DFT results

* ordered MgSn0.5Si0.5N2 (space group I-4): DFT-PBEsol hole effective mass (harmonic mean over directions) 1.066 mₑ, Hill-averaged shear modulus GH 76.63 GPa, VRH Young's modulus 196.8 GPa, single-crystal elastic constant C11 226.7 GPa, single-crystal elastic constant C12 103.3 GPa
* Kr (space group P6_3/mmc), under 8 GPa pressure: HSE06+D3 computed band gap 9.30 eV [experiment: Kr (solid, Fm-3m) at ambient pressure: band gap 11.6 eV (single crystal)]
* LaRuN2 (space group P3121), on the lattice of LaFeN2: DFT-PBEsol near-Fermi-level density of states (DOS, window half-width ≈ 0.4 eV) 0.625 states/eV per atom
* Mg2CdZnTe4 (space group Cm): TPSSh computed direct band gap 2.202 eV
* C6H20Cl2N2O10 (space group C2/c): rVV10 computed band gap 5.42 eV
* Co4Fe4NiPt (space group Amm2), ε_[001] = -1.5%, uniaxial: DFT-r2SCAN near-Fermi-level density of states (DOS, window half-width ≈ 0.2 eV) 0.734 states/eV per atom, spin polarization P close to the Fermi level -67.66 %, largest local spin magnetic moment μ_spin 2.955 Bohr magnetons
* Pb3ZrTi2O9 (space group Pm), +2.4% uniaxial strain along [001]: DFT-r2SCAN strain energy per atom 3.119 meV/atom, stress along the uniaxial loading direction (positive for tension) 1.947 GPa
* Pt3Sb2Zn (space group Cmcm), constrained to the Pt3BiSb2 lattice: DFT-HSE06 near-Fermi-level density of states (DOS, window half-width ≈ 0.4 eV) 0.338 states/eV per atom
* Br6InTi (space group R-3): DFT-HSE06 computed band gap 0.00 eV
* ordered Zr0.75Hf0.25Se0.5Te1.5 (space group P2/m), -1.2% equibiaxial strain in (010): DFT-HSE06 computed band gap 0.00 eV
* CaCl4Pd (space group I4/mcm): MACE-MPA-0 (machine-learned potential) mean atomic volume 24.5 A^3/atom
* Co2FeRh (space group P4/mmm): TPSS magnetization M 1.73 μB per atom
* C12H8AgN5Se3 (space group C2): r2SCAN+D3(BJ) (remark: doubtful) electron effective mass m* 0.73 mₑ
* AgAuPd2W2 (space group Imma): DFT-r2SCAN cell length a 3.923 Å, b 3.924 Å, lattice constant c 24.91 Å, density 15.34 g/cm^3, average nearest-neighbor distance 2.742 Å, shortest center-to-vertex distance in the Au coordination polyhedron 2.774 Å
* Sc4Ag2CuAl (space group R-3m): MS-PBEl near-Fermi-level density of states (DOS, window half-width ≈ 0.2 eV) 0.700 states/eV per atom
* Al2Te3 (space group I41md), +1.2% uniaxial strain along [110]: CHGNet 0.3.0+D3(BJ) (machine-learned potential) mean atomic volume 31.8 A^3/atom
* CS2 (space group P4_2/mnm), under 6 GPa pressure: r2SCAN+D3(BJ) electron effective mass m* 0.69 mₑ
* CEr2F2 (space group P-3m1): DFT-PBEsol heat of formation -2.31 eV per atom
* A15 Ta: AM05 mean atomic volume 18.1 A^3/atom [experiment: Ta (P-421m): volume 18.41 Å³/atom (diffraction)]
* C8H6N2S6 (space group P2_1/c), under 1 GPa pressure: r2SCAN+D3(BJ) electron effective mass m* 0.58 mₑ
* MoO6V2 (space group P-31m), +1.2% equibiaxial strain in (0001): DFT-PBEsol magnetization M 0.42 μB per atom
* ordered Ni2CuIn0.5Ga0.5 (space group I4/mmm): DFT-r2SCAN heat of formation -0.14 eV per atom
* BaCu2InSSe3 (space group Cm), ε_[010] = -1.5%, uniaxial: vdW-DF-C09 near-Fermi-level density of states (DOS, window half-width ≈ 0.2 eV) 0.400 states/eV per atom
* L12 PtNi3 (space group Pm-3m), -1% biaxial strain in the (111) plane: DFT-r2SCAN near-Fermi-level density of states (DOS, window half-width ≈ 0.2 eV) 1.177 states/eV per atom, mean carrier speed at the Fermi energy 3.071 10⁵ m/s, spin polarization P close to the Fermi level -74.53 %, largest local spin magnetic moment μ_spin 0.901 Bohr magnetons
* ordered ZrSe0.5S0.5 (space group P-3m1): DFT-r2SCAN near-Fermi-level density of states (DOS, window half-width ≈ 0.4 eV) 0.395 states/eV per atom
* Bi2FInO4 (space group C2/m), -1.6% equibiaxial strain in (001): DFT-PBEsol computed direct band gap 2.296 eV
* Se4TaTe2Ti2 (space group P3m1), -2% equibiaxial strain in (0001): rev-vdW-DF2 strain energy per atom 7.748 meV/atom, mean in-plane stress (negative in compression) -2.336 GPa
* BaPdZn3 (space group Pm-3m), at 4 GPa: DFT-HSE06 mean atomic volume 22.5 A^3/atom
* Hf2Cr (space group C2/m): DFT-HSE06 mean atomic volume 18.5 A^3/atom
* GeMgZn (space group P6_3/mmc): PET-OMat-S (machine-learned potential) mean atomic volume 19.0 A^3/atom
* MoO4Zn2 (space group C2/c): WC (remark: doubtful: the cell may not be fully relaxed) electron effective mass m* 0.46 mₑ
* BaCaSe3Zn (space group P1), P1 ordered phase, 61% dissimilar pairs: DFT-PBEsol computed band gap 1.79 eV